We ran DFT (r2SCAN) on AuAgI₂ (space group I4/mcm) (in the AgTlI₂ lattice) and found that its mean distance to the nearest neighbour is 3.102 Å and its mean distance from the Au site to its 14 nearest neighbours is 3.836 Å. When trilithium arsenide (space group P6₃/mmc) is calculated with HSE06@PBE, the theoretical band gap is 1.20 eV. Experimentally, CdTe (F-43m) has a volume of 34.01 Å³/atom (diffraction). When wurtzite cadmium(II) telluride (space group P6₃mc) is calculated with Stillinger-Weber (force field), the volume is 34.0 Å³ per atom. When niobium monoarsenide (space group P6₃/mmc) is calculated with BLYP, the density of states within about 0.2 eV of the Fermi level is 0.680 states/eV per atom and the mean Fermi velocity is 2.370 10⁵ m/s. We ran MACE-MPA-0+D3(BJ) (machine-learned potential) on cristobalite-type BPO4 (space group I-4) (+3% biaxial strain in the (100) plane, other dimensions held) and found that its energy relative to the unstrained cell is 11.29 meV/atom and its mean in-plane stress, positive in tension is 5.477 GPa. We ran DFT-PBEsol on columbium carbide (space group P6̄m2) and found that its lowest optical phonon at the zone centre (negative if imaginary) is 500.7 cm⁻¹. When GeSiC₂ (space group R3m) (+0.8% isotropic strain within the (0001) plane) is calculated with GFN1-xTB (tight binding), the electron effective mass is 0.35 electron masses. When antifluorite dilithium oxide is calculated with GW (G₀W₀@PBE), the theoretical smallest direct gap is 7.867 eV. We ran DFT-PBEsol on VHf₂N₃ (space group P3̄m1) (remark: doubtful) and found that its theoretical band gap is 0.00 eV. Measurements on BaS (Fm-3m) at ambient pressure find a bulk modulus of 55.6 GPa. We ran DFT (LDA) on rock-salt BaS (space group Fm-3m) (at 0.5 GPa) and found that its bulk modulus is 53 GPa. When Ca4TeSe3 (space group Pm-3m) is calculated with DFT-PBEsol, the density is 4.059 g/cm³, the mean distance to the nearest neighbour is 2.994 Å, the lattice constant a is 5.988 Å, the mean distance from Se to its 6 nearest neighbours is 2.994 Å and the mean distance from Te to its 6 nearest neighbours is 2.994 Å. We ran DFT (r2SCAN) on TiCuAg (space group P3m1) and found that its density of states within about 0.2 eV of the Fermi level is 0.802 states/eV per atom, its mean Fermi velocity is 3.307 10⁵ m/s, its shear modulus (Hill average) is 25.87 GPa, its Young's modulus (Hill average) is 72.24 GPa, its elastic constant C11 is 154.9 GPa and its elastic constant C12 is 86.08 GPa. In the lab, HfMo2 (Fd-3m) shows a volume of 17.90 Å³/atom (diffraction). We ran PET-OMat-S (machine-learned potential) on HfMo2 (space group Fd-3m) and found that its volume is 18.1 Å³ per atom. In the lab, Na2O (Fm-3m) shows a volume of 14.25 Å³/atom (diffraction). We ran PET-OMAD-S (machine-learned potential) on antifluorite sodium monoxide and found that its volume is 14.2 Å³ per atom. We ran DFT-PBEsol on LuAuGe (space group P63mc) (on the lattice of LaAuGe) and found that its mean distance to the nearest neighbour is 2.793 Å and its mean distance from the Lu site to its 12 nearest neighbours is 3.271 Å. Measurements on CaS (Fm-3m) at ambient pressure find a smallest direct gap of 5.34 eV. We ran DFT (r2SCAN) on rock-salt calcium monosulfide (1 GPa) and found that its theoretical smallest direct gap is 3.638 eV. Measurements on unstrained C (diamond, Fd-3m) find a highest zone-centre phonon of 1332 cm⁻¹ (single crystal, T2g, Raman). We ran DFT-PBEsol on C (space group Fd-3m) (+1% biaxial strain in the (001) plane) (remark: without LO-TO splitting) and found that its highest zone-center phonon is 1290 cm⁻¹. Experimentally, unstrained GaP (cubic, F-43m) has a bulk modulus of 89 GPa. When gallium monophosphide (+1.6% isotropic strain within the (001) plane) is calculated with DFT-PBEsol, the bulk modulus is 79 GPa. When Al₂CuPt (space group P2/m) is calculated with DFT-PBEsol, the bulk modulus is 159 GPa. We ran DFT-PBEsol on AuYGe (space group P6₃mc) (in the LuAuGe lattice) (remark: doubtful) and found that its resistivity from phonons at 300 K (in the basal plane) is 51.81 μΩ cm, its resistivity from phonons at 300 K (along c) is 136.7 μΩ cm, its electron-phonon coupling constant λ is 0.186 and its electrons' mean free path at 300 K is 40.66 nm. We ran DFT (r2SCAN) on titanium monosilicide (space group Fm3̄m) and found that its density of states within about 0.2 eV of the Fermi level is 0.242 states/eV per atom, its mean Fermi velocity is 3.708 10⁵ m/s, its Drude plasma energy (mean over directions) is 2.128 eV and its resistivity times mean free path, ρλ (mean over directions) is 42.80 10⁻¹⁶ Ω m². Measurements on ZnO (P63mc) find a volume of 11.90 Å³/atom (293 K, diffraction). We ran DFT (r2SCAN) on zinc monoxide and found that its volume is 11.9 Å³ per atom. We ran DFT-PBEsol on rock-salt strontium monosulfide (space group Fm3̄m) (2 GPa) and found that its Poisson's ratio (Hill average) is 0.250, its longitudinal speed of sound in a polycrystal is 5.359 km/s, its transverse speed of sound in a polycrystal is 3.092 km/s and its elastic Debye temperature is 346.6 K. When WGeC2 (space group R3m) is calculated with DFT-PBEsol (remark: without LO-TO splitting), the highest zone-center phonon is 662 cm⁻¹.